Simulation summary

[r2SCAN meta-GGA] CuGePSe (R3m), Bi(Se), substitution level 1/13: lattice constant a = 3.855 Å, lattice constant c = 19.22 Å, mean distance from the doped site to its 4 nearest neighbours = 2.597 Å, change in volume per atom = 1.312 %
[HSE06 hybrid DFT] CsAgO (I4/mmm): lattice constant a = 10.36 Å, lattice constant c = 6.223 Å, density = 5.109 g/cm³, mean distance to the nearest neighbour = 2.372 Å, mean distance from Ag to its 2 nearest neighbours = 2.054 Å [measured: a = 10.243, c = 6.168 Å (diffraction); CsAgO (KAgO type, I-4): density 5.26 g/cm³ (X-ray density)]
[r2SCAN meta-GGA] CaV4O8 (P1): lattice constant a = 3.039 Å, lattice constant b = 6.639 Å, lattice constant c = 7.221 Å
[r2SCAN meta-GGA] In2Al3As3Sb2 (Imm2): lattice constant a = 4.262 Å, lattice constant b = 4.263 Å, lattice constant c = 30.25 Å
[r2SCAN meta-GGA] Ti5Sn3 (P63/mcm): lattice constant a = 8.039 Å, lattice constant c = 5.426 Å [measured: a = 8.047, c = 5.451 Å (X-ray diffraction)]
[r2SCAN+D3(BJ)] W2MoS6 (P1), As(S) (site 5 of 6), substitution level 1/24: lattice constant a = 3.184 Å, lattice constant b = 7.107 Å, lattice constant c = 7.802 Å, mean distance from the doped site to its 3 nearest neighbours = 2.529 Å, change in volume per atom = -0.538 %
[r2SCAN+rVV10] hexagonal GaTe, Sc(Ga), substitution level 1/16: lattice constant a = 4.089 Å, lattice constant c = 17.06 Å, mean distance from the doped site to its 4 nearest neighbours = 2.740 Å, change in volume per atom = 1.463 %
[r2SCAN meta-GGA] BaZn2Sb2 (I4/mmm), Te(Sb), substitution level 1/10: lattice constant a = 4.404 Å, lattice constant c = 14.41 Å, mean distance from the doped site to its 4 nearest neighbours = 2.862 Å, change in volume per atom = 0.889 %